compound	space group	system	method	remark	magnetic moment [μ_B/atom]	experimental value
L11 NiCu	-	-	WC	-	0.00	-
SbVSe4	P63/mmc, #194	biaxial ε∥ = -1.2%, (0001) plane	PBE+D3(BJ)	-	0.17	-
Ba2RuSnO6	P4/mmm	on the lattice of Sr2RuSnO6	DFT (PBEsol)	-	0.03	-
Ag2MnVF7	Imma, #74	-	DFT (r2SCAN)	-	0.64	-
manganese diboride	P6/mmm, #191	-	DFT (PBE)	-	0.00	saturation moment per atom 0.19 μB (per Mn atom, corrected for Mn3B4 impurity)
FeI3O9	P63, #173	-	optB88-vdW	not the ground state; doubtful	0.38	-
B2 MnNi	Pm-3m, #221	-	AM05	-	2.15	-
PtNi2	P-3m1	-	LAK	-	0.64	-
Co3Ni3PdZn	P4mm, #99	-	DFT-LDA	-	0.85	-
GdPd9Tl2	R-3m, #166	-	PBE+U	-	0.58	-
L12 FePt3	-	-	DFT (r2SCAN)	not the ground state	1.21	Fe0.25Pt0.75 (alloy, Fm-3m): saturation moment per atom 0.94 μB (4.2 K, magnetization)
TiCoNiAg	P4mm, #99	-	DFT (PBE)	-	0.04	-